{"formula": "Zn2SnGeN4", "sg": "#82", "case": "+0.5% strain applied along the [001] axis", "xc": "PBEsol0+SOC", "calculated Eg (direct) [eV]": 2.612}
{"formula": "Ti2MoRu", "sg": "#225", "xc": "GGA-PBEsol", "density of states N(E) averaged over approximately EF ± 0.2 eV [states/eV per atom]": 0.932, "average band velocity magnitude at EF [10⁵ m/s]": 4.882, "G_Hill [GPa]": 74.08, "Young's modulus (Voigt–Reuss–Hill average) [GPa]": 198.9, "elastic stiffness c11 [GPa]": 350.2, "elastic stiffness c12 [GPa]": 140.6}
{"formula": "Ca2ZrTiO6", "sg": "C2/m", "xc": "r²SCAN", "mean bond length between the Ca site and its 5 nearest neighbours [Å]": 2.407}
{"formula": "LaAu2Si2", "sg": "#69", "measured": "LaAu2Si2 (I4/mmm): volume 19.15 Å³/atom (diffraction)", "xc": "r²SCAN+SOC", "cell volume per atom [Å^3/atom]": 19}
{"formula": "Zr2MoAu", "sg": "P4/mmm", "xc": "MS-PBEl", "ΔEf [eV/atom]": -0.4}
{"formula": "Li2Ag2SeTe", "sg": "#187", "xc": "AM05", "remark": "doubtful: it includes the strain energy of another functional's geometry", "ΔEf [eV/atom]": -0.5}
{"formula": "Ba3MgO", "sg": "#221", "case": "biaxial ε∥ = +1%, (001) plane", "xc": "SevenNet-0 (machine-learned potential)", "remark": "without LO-TO splitting", "highest-frequency Γ mode without LO–TO splitting [cm-1]": 158}
{"formula": "Be4SeO3", "sg": "#215", "xc": "LDA", "K0 [GPa]": 164}